DFT results

| compound | symmetry | case | theory | remark | result | lab value |
|---|---|---|---|---|---|---|
| tetragonal IrCo₃Al₄ | P4/mmm, no. 123 | - | SCAN | doubtful: it includes the strain energy of another functional's geometry | formation energy from the elements -0.78 eV/atom | - |
| rhombohedral Sc₂Ni₃Pt | R3̄m, no. 166 | - | DFT (PBEsol) | - | calculated band-gap energy 0.00 eV | - |
| tetragonal Sr₂CuO₂F₂ | I4/mmm, no. 139 | - | DFT (PBEsol) | - | density of states N(E) averaged over approximately EF ± 0.2 eV 0.102 states/eV per atom | - |
| orthorhombic ordered Mg₀.₅Cd₀.₅Te | Amm2, no. 38 | - | HSE06 hybrid DFT | - | calculated band-gap energy 2.19 eV | - |
| monoclinic tungsten mononitride | Cm, no. 8 | - | r2SCAN meta-GGA | - | bulk resistivity at room temperature 26.2 μΩ-cm | - |
| TaWIr6 | P-6m2 | - | DFT (PBEsol) | - | lowest q = 0 optical phonon frequency ν_opt (minus sign if imaginary) 110.2 1/cm; ρab (phonon-limited, 300 K) 15.36 μΩ-cm; c-axis electron-phonon resistivity at room temperature 10.86 μΩ-cm; λ 0.271; conduction-electron mean free path at room temperature 12.01 nm | - |
| Sn4S2Se5Te | P3m1 | - | rVV10 | - | cell volume per atom 26.9 Å3/atom | - |
| tetragonal ZnSnBi₂ | I4̄2d, no. 122 | +0.75% uniaxial strain along [001] | DFT (PBEsol) | - | density of states N(E) averaged over approximately EF ± 0.2 eV 0.106 states/eV per atom; ΔE vs. the undeformed cell 0.190 meV per atom; uniaxial stress (tension positive) 0.230 GPa | - |
| monoclinic Ga₃AlPSb₃ | Cm, no. 8 | +1% biaxial strain in the (010) plane | DFT (PBEsol) | - | cell volume per atom 26.7 Å3/atom | - |
| rhombohedral magnesium hexafluorotitanate | R3̄, no. 148 | - | HSE06 hybrid DFT | - | calculated minimum direct band gap 6.936 eV | - |
| Y2SeS | R3m | - | r2SCAN meta-GGA | - | bulk modulus 88 GPa | - |
| TaN | P-62m | -1.6% biaxial strain in the (0001) plane | HSE06 hybrid DFT | - | cell volume per atom 11.0 Å3/atom | unstrained TaN (P-62m): volume = 11.34 Å³/atom (diffraction) |
| TiPt2Se5Te | Cm | at 1.5 GPa | r2SCAN+D3(BJ) | - | cell volume per atom 22.3 Å3/atom | - |
| tetragonal Sc₄In₂C | I4/mmm, no. 139 | on the lattice of Sc4In2O | r2SCAN meta-GGA | - | density of states N(E) averaged over approximately EF ± 0.2 eV 0.981 states/eV per atom | - |
| tetragonal MgBeGe₂As₄ | I4̄, no. 82 | - | r2SCAN meta-GGA | - | bulk modulus 67 GPa | - |
| orthorhombic GaB₄As₄Sb | Imm2, no. 44 | on the lattice of GaB4P4Sb | DFT (PBEsol) | - | density of states N(E) averaged over approximately EF ± 0.2 eV 0.039 states/eV per atom | - |